crystal  space group  system  experiment  functional  result
monoclinic Lu$_2$NCl$_3$  P2$_1$/m, no. 11  -  -  HSE06  energy of formation -2.20 eV per atom
Ti3NbAl2  P-3m1  -  -  PBE  net moment 0.00 μB per atom
HfSnS3  Pnma  -  density = 5.578 g/cm³ (orthorhombic, calculated from X-ray cell)  PBE  density 5.15 g/cm³; energy above competing phases -9 meV/atom; cohesive energy 4.89 eV/atom
orthorhombic BiCdO$_2$I  Cmcm, no. 63  -  -  r2SCAN+rVV10  energy of formation -1.16 eV per atom
Cu3PS4  I-42m  -  -  HSE06  calculated least direct gap 2.29 eV
SrPdPb  Pnma  -  -  PBE  energy of formation -0.60 eV per atom
tetragonal LiTlO$_2$  I4$_1$/amd, no. 141  -  -  r2SCAN with spin-orbit coupling  inversion energy by r2SCAN (negative if inverted) 1.77 eV
NbBeSi  P4/nmm  -  -  PBE  density 5.47 g/cm³; energy above competing phases 90 meV/atom; cohesive energy 5.46 eV/atom; states at Fermi level 0.47 per eV per atom
K2FeVF6  Fm-3m  -  -  r2SCAN  volume 13.9 Å³ per atom
rhombohedral Rb$_2$Cd(SeO$_3$)$_2$  R$\bar{3}$m, no. 166  -  -  HSE06  energy of formation -1.28 eV per atom
La2Ni2Zn  Immm  -  -  r2SCAN  shear modulus 19 GPa; Young's modulus 53 GPa
elpasolite Cs$_2$LiLaCl$_6$  -  -  Cs2LiLaCl6 (elpasolite, Fm-3m): density = 3.3 g/cm³ (single crystal, Ce-doped)  r2SCAN+rVV10  density 3.47 g/cm³; energy above competing phases 14 meV/atom; cohesive energy 4.06 eV/atom
trigonal ordered Rb$_{0.5}$K$_{1.5}$PtC$_2$  P3m1, no. 156  -  -  r2SCAN+rVV10  net moment 0.00 μB per atom
Ca2Ni3F15  R3  -  -  r2SCAN+U  volume 12.6 Å³ per atom
hcp MoH  -  -  -  PBE  bulk modulus 260 GPa
orthorhombic GdZn$_2$  Imma, no. 74  -  -  r2SCAN+rVV10  density 8.07 g/cm³; energy above competing phases -39 meV/atom; cohesive energy 2.96 eV/atom; states at Fermi level 0.70 per eV per atom
Cs4IBr3  Pm-3m  -  -  PBE  calculated band gap 4.07 eV
hexagonal LiMn$_3$Co$_3$P$_4$  P$\bar{6}$m2, no. 187  -  -  LDA  density 6.58 g/cm³; states at Fermi level 0.62 per eV per atom
hexagonal HfMoSi  P$\bar{6}$2m, no. 189  (10$\bar{1}$0) slab  -  r2SCAN  work function 4.09 eV
orthorhombic Li$_2$CoF$_4$  Cmmm, no. 65  -  -  PBE  volume 11.1 Å³ per atom
1T-ZrSe$_2$  -  -  band gap = 1.2 eV, smallest direct gap = 1.61 eV  QSGW with the vertex  band gap by QSGW with the vertex 1.12 eV; least direct gap by QSGW with the vertex 2.06 eV
rhombohedral CsBiS$_2$  R$\bar{3}$m, no. 166  -  -  PBE  volume 31.3 Å³ per atom
tetragonal Sr$_2$CoH$_5$  P4/nmm, no. 129  -  -  PBE  energy of formation -0.46 eV per atom
monoclinic SrMnFe$_3$O$_7$  Cc, no. 9  -  -  r2SCAN+U  volume 12.9 Å³ per atom